DFT results

rutile titania (P4_2/mnm), under biaxial strain of -1.5% in the (110) plane by GFN1-xTB (tight binding) → volume 9.1 Å³ per atom [observed: unstrained TiO2 (P42/mnm): volume = 10.40 Å³/atom (diffraction)]
CdHgS2 (R-3m) by MACE-MPA-0 (machine-learned potential) → volume 21.5 Å³ per atom
ordered Sn0.3125Ge0.4375Si0.25 (P3m1) by GGA-PBEsol → volume 25.5 Å³ per atom
marcasite-type ruthenium diphosphide by GGA-PBEsol → volume 14.3 Å³ per atom [observed: volume = 14.42 Å³/atom (diffraction)]